Computed values

rhombohedral MgCdCo2O4 (R3m, rhombohedral); WC (remark: not the ground state); net magnetization 0.75 μB/atom
cubic Ni3Ga (Pm-3m, cubic); HSEsol; net magnetization 0.29 μB/atom; vs experiment: Ni3Ga (Pm-3m): saturation moment per atom = 0.122 μB (doped with 1 at.% Fe; printed per Fe atom, magnetization)
orthorhombic MnO (Cmc21, orthorhombic); DFT-HSE06; net magnetization 0.00 μB/atom
TiCo4Ag3 (I4/mmm); optB88-vdW+SOC; net magnetization 0.57 μB/atom
TmAgTe2 (P-421m); HISS; net magnetization 0.50 μB/atom
MnFeNiGa (F-43m), at 2.5 GPa; WC; net magnetization 1.00 μB/atom; vs experiment: MnFeNiGa (F-43m) at ambient pressure: saturation moment per atom = 0.8625 μB (5 K, SQUID magnetometry)
fct CoPt, uniaxial [001] strain of +2%, laterally clamped; LDA+SOC; net magnetization 1.05 μB/atom; vs experiment: unstrained CoPt (P4/mmm): net moment = 1.2 μB/atom
tetragonal TiAuAg2 (I4/mmm, tetragonal), at the lattice parameters of ScAuAg2; DFT-PBEsol; net magnetization 0.17 μB/atom
cubic Co3AgC (Pm-3m, cubic); TASK; net magnetization 0.94 μB/atom
cubic VIr2Ga (Fm-3m, cubic); MS-PBEl; net magnetization 0.49 μB/atom
VSe (P63/mmc), -2.4% biaxial strain in the (0001) plane, other dimensions held; LDA+SOC (remark: not the ground state); net magnetization 1.07 μB/atom
orthorhombic BaCu3O4 (Cmmm, orthorhombic); DFT-PBEsol; net magnetization 0.06 μB/atom